DFT results

PET-OMAD-S (machine-learned potential) predicts that MgCdSSe (R3m) (-2.25% biaxial strain in the (0001) plane) has a mean atomic volume of 24.7 Å³/atom.

MACE-MPA-0 (machine-learned potential) predicts that GaSb (+2.25% [110]/[001] shear strain) (remark: without LO-TO splitting) has a highest Γ-point phonon frequency of 201 cm⁻¹. In the lab, unstrained GaSb (zinc blende, F-43m) shows a highest zone-centre phonon of 225.6 cm⁻¹ (Raman scattering).

AM05 predicts that Ru3CoNi2 (Pmmm) has a calculated band gap of 0.00 eV.

GAM gives GaAl3P2Sb2 (R3m) (+1.2% shear strain between [11-20] and [1-100]) a strain energy of 0.342 meV/atom and a σ$_{shear}$ of 0.404 GPa.

HSE06+D3(BJ) gives monoclinic Nb$_{2}$HgCl$_{6}$ (C2/m, monoclinic) a mean atomic volume of 22.6 Å³/atom.

PBEsol+SOC gives cubic Ti$_{3}$CrN$_{4}$ (Pm$\bar{3}$m, cubic) (remark: doubtful: it includes the strain energy of another functional's geometry) an energy relative to the composition-weighted average of TiN and CrN in their Fm$\bar{3}$m forms of -28.62 meV/atom.

r2SCAN+D3(BJ) predicts that Na2Be2SbAs (P-3m1) (2 + 2 superlattice) has a directional harmonic mean hole mass ⟨1/m$_{h}$*⟩⁻¹ of 0.308 m₀.

optPBE-vdW predicts that rhombohedral RhPt$_{2}$Al$_{4}$ (R$\bar{3}$m, rhombohedral) has a mean atomic volume of 15.5 Å³/atom.

PET-OMat-S (machine-learned potential) predicts that ScGa4AlP6 (P3m1) has a mean atomic volume of 21.7 Å³/atom.

HSE06+D3 gives rhombohedral AsAt$_{3}$ (R$\bar{3}$, rhombohedral) a calculated band gap of 2.39 eV.

rVV10 gives trigonal SnZnTe$_{2}$ (P3m1, trigonal) a min. optical phonon freq. at Γ (imag. as negative) of 18.07 cm⁻¹.

MACE-MPA-0 (machine-learned potential) predicts that monoclinic ordered In$_{0.6}$Ga$_{0.4}$P$_{0.8}$Sb$_{0.2}$ (Cm, monoclinic) (+2.25% [100]/[010] shear strain) has a strain energy of 0.973 meV/atom and a σ$_{shear}$ of 0.534 GPa.